When CuI (F-43m) is measured, the band gap is 2.95 eV. When gamma-CuI [F-43m] is calculated with HSE06, the calculated band gap is 2.67 eV.
As measured, Pd7Se2 (P21/c) has a volume of 15.46 Å³/atom (diffraction). We ran r2SCAN on Pd7Se2 [P21/c] and found that its volume is 15.8 Å³ per atom.
We ran r2SCAN on B4EuRe4 [P42212] and found that its bulk modulus is 258 GPa.
We ran r2SCAN on AgNiAsO4 [R-3] and found that its density is 5.39 g/cm³ and its cohesive energy is 4.18 eV/atom.